Calculated properties

r2SCANh run on GaAl4Cr2V5O18 (P-1) finished: calculated E_gap = 1.81 eV
HSE06+D3 run on Mo17SiS36 (No. 187) finished: calculated E_gap = 0.30 eV
r2SCANh run on BaHfAlP3 (Cmcm) finished: calculated E_gap = 0.25 eV
DFT-HSE06 run on HgCd2ZnSe4 (No. 121) finished: calculated E_gap = 1.18 eV
G0W0 with spin-orbit coupling run on Cd3BeTe4 (No. 215) finished: calculated E_gap = 2.12 eV
r2SCANh run on Mg16TcAs7N24 (No. 1) finished: calculated E_gap = 1.87 eV
DFT-r2SCAN run on Sc2HfO5 (No. 15) finished: calculated E_gap = 4.64 eV
DD-r2SCANH with spin-orbit coupling run on Mg2TaN3 (Fddd) finished: calculated E_gap = 2.35 eV
DFT-HSE06 run on MgSi20As24 (No. 12) finished: calculated E_gap = 1.05 eV
G0W0 with spin-orbit coupling run on K3TlTiO2F4 (No. 8) finished: calculated E_gap = 4.25 eV
DFT-HSE06 run on Rb2CaSe2 (No. 72) finished: calculated E_gap = 3.10 eV
r2SCAN0 run on Mg15BeO16 (R3m) finished: calculated E_gap = 7.79 eV
DFT-PBEsol run on CsInF3 (No. 225) finished: calculated E_gap = 2.72 eV
DFT-HSE06 run on LiZnAlS3 (No. 36) finished: calculated E_gap = 3.96 eV
G0W0 with spin-orbit coupling run on CdZnSeS (No. 160) finished: calculated E_gap = 1.85 eV [measured: Cd0.5Zn0.5S0.5Se0.5 (wurtzite, P63mc): band gap 2.43 eV (film, 300 K, optical transmission)]
DFT-HSE06 run on Ca3N22 (Cmmm) finished: calculated E_gap = 0.00 eV
DFT-r2SCAN run on Zr2TaWC4 (No. 166) finished: calculated E_gap = 0.00 eV
DFT-r2SCAN run on BaIrSi (No. 129) finished: calculated E_gap = 0.00 eV
DFT-r2SCAN run on V2Ni7 (C2/m) finished: calculated E_gap = 0.00 eV
r2SCAN+U run on Hf2TiO6 (No. 15) finished: calculated E_gap = 3.66 eV
DFT-HSE06 run on Ba6Zn6Ge6O23(O2) (No. 1) finished: calculated E_gap = 4.69 eV
DFT-HSE06 run on Sn3O4 (P21/c) finished: calculated E_gap = 2.15 eV [measured: Sn3O4 (phase not stated): optical gap 2.73 eV (microwave-hydrothermal flower-like microspheres)]
DD-r2SCANH with spin-orbit coupling run on KYNb2Cl12 (P4/mcc) finished: calculated E_gap = 3.57 eV
DFT-HSE06 run on BiNbO4 (No. 13) finished: calculated E_gap = 3.32 eV [measured: BiNbO4 (phase not stated): band gap 3.5 eV]